{"formula": "B1 In1 P2", "sg": "R3m", "xc": "PET-MAD-S 1.6 (machine-learned potential)", "remark": "without LO-TO splitting", "highest Γ-point phonon frequency [cm-1]": 718}
{"formula": "Mg1 O3 Si1", "sg": "C2/m", "xc": "rigid-ion Morse (force field)", "remark": "without LO-TO splitting", "highest Γ-point phonon frequency [cm-1]": 983, "expt.": "Mg1 O3 Si1 (R-3): highest zone-centre phonon = 802 cm⁻¹ (powder, 293 K, Raman spectroscopy)"}
{"formula": "Ru5Rh2", "sg": "C2/m", "xc": "PET-OMat-S (machine-learned potential)", "remark": "without LO-TO splitting", "highest Γ-point phonon frequency [cm-1]": 209}
{"formula": "TiNbCN", "sg": "P4/mmm", "xc": "DFT (PBEsol)", "remark": "without LO-TO splitting", "highest Γ-point phonon frequency [cm-1]": 612}
{"formula": "Cl1 F1 Y2", "sg": "R3m", "xc": "PET-MAD-S 1.6 (machine-learned potential)", "remark": "without LO-TO splitting", "highest Γ-point phonon frequency [cm-1]": 267}
{"formula": "Co1 Mn1 Ni2", "sg": "Pmmm", "xc": "SevenNet-0 (machine-learned potential)", "remark": "not the ground state; without LO-TO splitting", "highest Γ-point phonon frequency [cm-1]": 250}
{"formula": "In2 S1 Se1", "sg": "R3m", "xc": "PBE+D3(BJ)", "remark": "without LO-TO splitting", "highest Γ-point phonon frequency [cm-1]": 264}
{"formula": "C3 Nb1 Ta2", "sg": "I4/mmm", "xc": "SevenNet-0 (machine-learned potential)", "remark": "without LO-TO splitting", "highest Γ-point phonon frequency [cm-1]": 597}
{"formula": "Al1 N6 Sc3 Y2", "sg": "C2/m", "xc": "PET-OMat-S (machine-learned potential)", "remark": "without LO-TO splitting", "highest Γ-point phonon frequency [cm-1]": 616}
{"formula": "CoAl6", "sg": "I4/mmm", "xc": "EAM (force field)", "remark": "without LO-TO splitting", "highest Γ-point phonon frequency [cm-1]": 291}
{"formula": "Al2 As2 Ga1 Sb1", "sg": "Cm", "xc": "PET-OMAD-S (machine-learned potential)", "remark": "without LO-TO splitting", "highest Γ-point phonon frequency [cm-1]": 346}
{"formula": "Sn2GeSeTe2", "sg": "P3m1", "xc": "PET-OMat-S (machine-learned potential)", "remark": "without LO-TO splitting", "highest Γ-point phonon frequency [cm-1]": 157}